Computed values

compound & symmetry & case & theory & remark & result & experiment \\
\hline
AlBaSiH & Cm & - & DFT (PBEsol) & doubtful & volume 20.3 Å³/atom & - \\
Ca3NSb & Pm-3m & lattice fixed to that of Ca3NBi & DFT (PBEsol) & - & hole eff. mass (directional harmonic avg.) 0.148 m_e & - \\
zinc-blende cadmium(II) telluride & F-43m & - & PW91 & - & conduction-band effective mass 0.06 m_e & electron mass 0.1 m_e (zincblende, 300 K) \\
kotulskite (palladium monotelluride) & - & - & RPBE+SOC & - & calculated bandgap energy 0.00 eV & band gap 0 eV (a metal, no gap) \\